First-principles data

compound  space group  case  functional  remark  result  expt.
Al₅Ga₃As₈  No. 8  [001] axis strained uniaxially by +2.25%  PET-MAD-S 1.6+D3(BJ) (machine-learned potential)  -  volume per atom 23 Å^3/atom  -
MnFe3PtNi3  Imm2  +1% biaxial strain in the (001) plane, other dimensions held  r²SCAN  -  total magnetic moment per atom 1.9 μB/atom  -
AlInPSb  No. 115  -  PET-MAD-S 1.6 (machine-learned potential)  without LO-TO splitting  top zone-centre optical mode 380 cm-1  -
α′-Ag3In  Pm-3m  +3.6% uniaxial strain along [111], other dimensions held  HSE06  -  computed bandgap 0.0 eV  -
Ga₄CuIr₃La₂  No. 115  -  HSE06  -  volume per atom 19 Å^3/atom  -
Ag₂V₃  No. 139  -  PBEsol  without LO-TO splitting  top zone-centre optical mode 308 cm-1  -
LiCu₃  No. 221  -  optB86b-vdW  doubtful  ⟨vF⟩ 7.877 10⁵ m/s  -
PtCoTi₂Si₂  No. 160  in the Ti₂CoNiSi₂ lattice  MN15-L  -  electronic DOS in a window of about ±0.2 eV centered on the Fermi energy 0.500 states/eV per atom  -
Ni₂CoSe₄  No. 12  +0.5% equibiaxial strain in (010)  vdW-DF-cx  -  electronic DOS in a window of about ±0.2 eV centered on the Fermi energy 0.656 states/eV per atom  -
RuLaSrBaO₆  No. 216  -  r2SCAN+rVV10  not the ground state  highest spin magnetic moment among all atomic sites 1.814 μ_B  -
CrRb₂Cl₂Br₂  No. 139  antiferromagnetic order between adjacent (110) planes  PBEsol  -  density 3.665 g/cc; average nearest-neighbour interatomic distance 2.758 Å  -
Cs4MgCdSn2  C2/m  -  r²SCAN  -  conduction-band effective mass 0.48 mₑ  -
AuFe  No. 221  -  PBEsol  not the ground state  E_form 0.3 eV/atom  -
Hf2Fe2Ir2TlGa  P-4m2  -  LDA  doubtful: it includes the strain energy of another functional's geometry  E_form -0.4 eV/atom  -
Ta6NbWC4N4  Fmm2  +2% uniaxial strain along [010], other dimensions held  r²SCAN  -  average nearest-neighbour interatomic distance 2.228 Å; minimum first-shell coordination distance d_min of W 2.234 Å; d_max from W to its first coordination shell 2.250 Å  -
Hg₂CdMgSe₄  No. 160  -  r²SCAN  -  computed bandgap 0.2 eV  -
Rb2GeBr3Cl2I  Cm  -  HSE06  -  conduction-band effective mass 0.34 mₑ  -
chalcopyrite AgAlSe2  I-42d  -  r²SCAN  -  volume per atom 25 Å^3/atom  volume = 23.83 Å³/atom (diffraction)
NiFe₁₃  No. 38  -1.5% equibiaxial strain in (100)  r²SCAN  doubtful: it relaxed to a cell whose proportions differ from the given one's by over 8%  volume per atom 12 Å^3/atom  -
YSc3O6  R-3  -  RPA@r2SCAN  -  E_form -3.8 eV/atom  -
EuLi₂GeS₄  No. 121  +0.75% equibiaxial strain in (100)  r²SCAN  -  computed bandgap 0.2 eV  unstrained EuLi2GeS4 (tetragonal, I-42m): band gap = 2.54 eV
CrSnS2  R-3m  spins up-up-down  PBEsol  -  total magnetic moment per atom 0.2 μB/atom  -
Ti3Mo  Immm  -  r²SCAN  -  E_form -0.1 eV/atom  -
ZnCu₂Ag₂  No. 166  in the Pt₂Cu₂Zn lattice  HSE06  -  computed bandgap 0.0 eV  -
SiC  P3m1  -2% biaxial strain in the (11-20) plane  PBEsol  -  volume per atom 10 Å^3/atom  unstrained SiC (R3m): volume = 10.35 Å³/atom (diffraction)
BrI  No. 63  -1% equibiaxial strain in (001)  optPBE-vdW  doubtful: it relaxed to a cell whose proportions differ from the given one's by over 8%  volume per atom 39 Å^3/atom  -
K2UO4  Cmmm  -  r²SCAN  doubtful  conduction-band effective mass 8.60 mₑ  -
TlSr₃  No. 123  in the Sr₃Al lattice  HSE06  -  compression modulus 21 GPa  -
MnMgGe  No. 129  -  PBEsol  -  E_form -0.2 eV/atom  -
ZrMnIr  Imma  +0.75% biaxial strain in the (001) plane  PBEsol  -  unit-cell parameter a 4.900 Å; lattice constant b 5.345 Å; c 7.137 Å; density 12.02 g/cc; average nearest-neighbour interatomic distance 2.639 Å; minimum first-shell coordination distance d_min of Ir 2.544 Å  -
chalcopyrite silver indium disulfide  -  uniaxial [110] strain of -1.5%, laterally clamped  r²SCAN  -  hole effective mass (harmonic mean over directions) 0.357 mₑ; strain-induced change in total energy 1.584 meV/atom; uniaxial tensile stress (negative in compression) -1.305 GPa  -
Rh3Cd2In  P4/mmm  -  LDA  -  volume per atom 16 Å^3/atom  -